Calculated properties

At the DFT (PBEsol) level, Mg2HfBiO6 in R3 (+2.4% biaxial strain in the (0001) plane, other dimensions held) shows a DOS within ~0.2 eV of EF of 0.478 states/eV per atom, an energy relative to the unstrained structure of 13.90 meV/atom and an avg. in-plane stress (+ = tension) of 7.827 GPa.
According to SCAN, Ge2Sn2STe3 in P4/mmm (remark: doubtful: it includes the strain energy of another functional's geometry) has a formation enthalpy of -0.10 eV atom⁻¹.
According to evGW0@r²SCAN, MgBeZn4S6 in Cm (+1% uniaxial strain along [100]) has a calculated direct band gap of 4.405 eV.
According to DFT (PBEsol), Fe8Co4SiGe3 in P-43m has a formation enthalpy of -0.25 eV atom⁻¹.
According to r²SCAN+D3(BJ), CO2-III in Cmce has a calculated Eg of 7.30 eV.
At the r2SCAN meta-GGA level, Cs2RbVF6 in P-1 shows a maximum local spin moment of 1.850 Bohr magnetons.
At the r²SCAN+D3(BJ) level, C4H4FN3O in P21/c (at 4 GPa) shows a V/N of 7.8 Å³/atom. As measured, C4H4FN3O (P21/c) at ambient pressure has a volume of 9.46 Å³/atom (150 K, diffraction).
According to DFT (PBEsol), Ni3C in P6322 has a stiffness matrix element C33 of 326.5 GPa, a stiffness matrix element C44 of 106.7 GPa, a polycrystalline Poisson's ratio ν (Hill average) of 0.344, a vL (polycrystal) of 6.542 km s⁻¹, an aggregate shear-wave velocity VS of 3.193 km s⁻¹ and an elastic-constant Debye temperature TD of 505.0 K.
According to EV93, SiC in P3m1 (-1% uniaxial strain along [1-100]) has a harmonic average of the effective mass of holes over crystal directions of 0.658 m_0 and a median optical transition energy E_med of 7.621 eV. As measured, unstrained SiC (6H, P63mc) has a hole mass of 1 m_e.
According to B1WC, SnS2 in P21/c has a calculated direct band gap of 3.001 eV. Experiment gives SnS2 (CdI2 type (C6), P-3m1) a smallest direct gap of 2.88 eV (direct transition, optical absorption).
According to MACE-MPA-0 (machine-learned potential), Sr4Zr4O11 in Amm2 (remark: without LO-TO splitting) has a highest Γ-point phonon frequency of 711 cm^-1.
According to r2SCAN meta-GGA, CsCl-type YAs in Pm-3m has a calculated Eg of 0.00 eV.
According to DFT (PBEsol), Sc3Au2Zn2Ge2 in Cm has an elastic-constant Debye temperature TD of 302.7 K.
According to HSEsol, CSe2 in P42/mnm (at 1 GPa) has a calculated Eg of 2.71 eV.
At the r2SCAN meta-GGA level, Y6As2SbBi3 in C2/m (-4.5% uniaxial strain along [100], other dimensions held) shows a ⟨dNN⟩ of 2.900 Å, a shortest As nearest-neighbour distance of 2.820 Å and a longest As–neighbour distance in the first coordination sphere of 2.979 Å.
At the PET-OMat-S (machine-learned potential) level, Ta2RuN3 in P-6 shows a formation enthalpy of -0.41 eV atom⁻¹.